DFT results

Within PET-OMat-S (machine-learned potential), WTiCSi (Pmm2, No. 25) is found to have a cell volume per atom of 13.3 Å3/atom.
ScGaN2 (Cm) was studied in DFT (LDA), where its cell volume per atom equals 12.2 Å3/atom.
BaCa2Sb2 (P-3m1, No. 164) was studied in PBEsol+D3(BJ), where its cell volume per atom equals 35.9 Å3/atom.
B1 NbC (+1.6% (001) biaxial strain) was studied in revPBE, where its cell volume per atom equals 11.6 Å3/atom. In the lab, unstrained NbC (Fm-3m) shows a volume of 11.16 Å³/atom (diffraction).
Within DFT (r2SCAN), ε-HfH2 (I4/mmm, No. 139) is found to have a cell volume per atom of 8.6 Å3/atom. Experiment gives it a volume of 8.77 Å³/atom (diffraction).
Within AM05, TiNbCN (P4/mmm) is found to have a cell volume per atom of 10.2 Å3/atom.
Within revPBE, MgAgAs-type HfNiSn (+3.6% (001) biaxial strain) is found to have a cell volume per atom of 20.5 Å3/atom. As measured, unstrained HfNiSn (F-43m) has a volume of 18.76 Å³/atom (diffraction).
Within DFT (r2SCAN), KAu2 (P6/mmm) is found to have a cell volume per atom of 27.9 Å3/atom. Measurements on KAu2 (P63/mmc) find a volume of 22.34 Å³/atom (diffraction).
Within DFT (PBEsol), ScNi (Pm-3m) (at 12 GPa) is found to have a cell volume per atom of 14.0 Å3/atom. Measurements on ScNi (Pm-3m) at ambient pressure find a volume of 15.94 Å³/atom (diffraction).
Within MS2, antifluorite Mg2Ge (Fm-3m) is found to have a cell volume per atom of 21.5 Å3/atom.
Within DFT (PBEsol), L12 ZrIr3 (Pm-3m, No. 221) (+3% (001) biaxial strain) is found to have a cell volume per atom of 15.7 Å3/atom. When unstrained ZrIr3 (Pm-3m) is measured, the volume is 15.33 Å³/atom (diffraction).
Within DFT (PBEsol), half-Heusler HfPtGe (+0.8% uniaxial strain parallel to [001]) is found to have a cell volume per atom of 19.1 Å3/atom.
Within DFT (PBEsol), CaPd2Si2 (I4/mmm) is found to have a cell volume per atom of 17.1 Å3/atom.
Within PBE+D3(BJ), ordered Mg0.5Zn0.5O (R-3m, No. 166) (+4.5% (0001) biaxial strain) is found to have a cell volume per atom of 10.2 Å3/atom.
Within DFT (LDA), InBNSb (R3m, No. 160) is found to have a cell volume per atom of 16.5 Å3/atom.
chalcopyrite CdSnAs2 was studied in DFT (PBEsol), where its cell volume per atom equals 28.0 Å3/atom.
ordered Ge0.375Si0.625 (P-4m2, No. 115) was studied in DFT (LDA), where its cell volume per atom equals 20.6 Å3/atom.
Within PET-OMAD-S (machine-learned potential), ZnO (F-43m, No. 216) (under 1.5 GPa pressure) is found to have a cell volume per atom of 11.7 Å3/atom. In experiments on ZnO (P63mc) at ambient pressure, the volume is 11.80 Å³/atom (diffraction).
Within DFT (PBEsol), LiAg2Al (Fm-3m) is found to have a cell volume per atom of 15.2 Å3/atom. In the lab, it shows a volume of 15.74 Å³/atom (diffraction).
Within DFT (PBEsol), TiAl3 (Fmmm, No. 69) is found to have a cell volume per atom of 15.6 Å3/atom.
Within DFT (PBEsol), WVC2 (P-6m2, No. 187) is found to have a cell volume per atom of 9.7 Å3/atom.
Within DFT (r2SCAN), TaP2 (P6/mmm, No. 191) is found to have a cell volume per atom of 14.6 Å3/atom.
TaW3 (Cmmm, No. 65) was studied in DFT (PBE), where its cell volume per atom equals 16.6 Å3/atom.
Within DFT (PBE), LiPt (P-6m2, No. 187) is found to have a cell volume per atom of 14.0 Å3/atom. Measurements on it find a volume of 13.62 Å³/atom (diffraction).